When Ba5In4Te4S7 (space group Imm2) is calculated with HSEsol, the calculated Eg is 2.05 eV. When it is measured, the band gap is 2.13 eV (optical absorption edge). When LiAuO2 (space group Immm) is calculated with HSE06, the calculated Eg is 3.17 eV. When CsCuC2 (space group P42/mmc) is calculated with HSE06, the calculated Eg is 2.82 eV. We ran DD-r2SCANH with spin-orbit coupling on Sr2InSbO6 (space group P21/c) and found that its calculated Eg is 4.78 eV. Measurements on Sr2InSbO6 (P21/c) find a band gap of 4.2 eV (powder, diffuse reflectance). We ran optB86b-vdW on PbSnF8 (space group Cmmm) and found that its calculated Eg is 1.96 eV. We ran HSE06 on Tl2ZnTe4 (space group I-42d) and found that its calculated Eg is 0.00 eV. When Sr2SiSe4 (space group P21) is calculated with HSEsol, the calculated Eg is 3.34 eV. We ran PBE on Y2Ir5B2 (space group R-3m) and found that its calculated Eg is 0.00 eV. When Ba3Ta2O8 (space group R-3m) is calculated with HSE06, the calculated Eg is 6.06 eV. When NO3I (space group P21) is calculated with HSE06, the calculated Eg is 2.89 eV. We ran HSE06 on cesium uranyl bromide (space group P21/c) and found that its calculated Eg is 3.45 eV. When trichromium silicide (space group Pm-3n) is calculated with r2SCAN, the calculated Eg is 0.00 eV. Experimentally, it has a band gap of 0 eV (A15, metallic, no gap). We ran r2SCANh on Lu3Hf4Nb3O20 (space group P-1) and found that its calculated Eg is 4.99 eV. We ran r2SCAN on Ga2HfO4 (space group P2/m) and found that its calculated Eg is 3.07 eV. We ran r2SCAN on KNi2S3 (space group R-3m) and found that its calculated Eg is 0.75 eV. When silver bromide (space group P-3m1) is calculated with HSE06, the calculated Eg is 0.00 eV. When AgBr (Fm-3m) is measured, the band gap is 2.5 eV (powder, UV-vis diffuse reflectance).